- SiO2 in Fd-3m, -1% biaxial strain in the (111) plane: non-SCC DFTB (tight binding) (remark: without LO-TO splitting) top optical phonon 1301 cm-1; vs measured: unstrained SiO2 (rutile (stishovite), P42/mnm): highest zone-centre phonon = 967 cm⁻¹ (Raman scattering)
- GeSi7 in Pmm2: r2SCAN (remark: without LO-TO splitting) top optical phonon 510 cm-1
- K2VSbO6 in Fm-3m, at 9 GPa: PBE (remark: without LO-TO splitting) top optical phonon 851 cm-1
- alpha-SnO in P4/nmm: PBE+D3(BJ) (remark: without LO-TO splitting) top optical phonon 454 cm-1
- BaPbS₂ in R3̄m, No. 166: SevenNet-0 (machine-learned potential) (remark: without LO-TO splitting) top optical phonon 230 cm-1
- LiFeN in P63mc, -0.75% uniaxial strain along [0001]: MACE-MPA-0 (machine-learned potential) (remark: doubtful: it relaxed to a cell whose proportions differ from the given one's by over 8%; without LO-TO splitting) top optical phonon 438 cm-1
- zinc-blende AlP in F-43m: PBE (remark: without LO-TO splitting) top optical phonon 427 cm-1; vs measured: zone-centre TO phonon = 54.6 meV (300 K)
- ordered Cd₀.₇₅Mg₀.₂₅Se in P4̄3m, No. 215: PET-MAD-S 1.6 (machine-learned potential) (remark: without LO-TO splitting) top optical phonon 277 cm-1
- Cd7ZnSe8 in P3m1: Stillinger-Weber (force field) (remark: without LO-TO splitting) top optical phonon 308 cm-1
- CuAu-ordered In₀.₅Ga₀.₅Sb in P4̄m2, No. 115: PBE (remark: without LO-TO splitting) top optical phonon 194 cm-1
- InBiOF₅ in C2/m, No. 12: SevenNet-0 (machine-learned potential) (remark: without LO-TO splitting) top optical phonon 560 cm-1
- NbSe2, sheet, -1.2% biaxial strain in its plane: GFN1-xTB (tight binding) (remark: without LO-TO splitting) top optical phonon 274 cm-1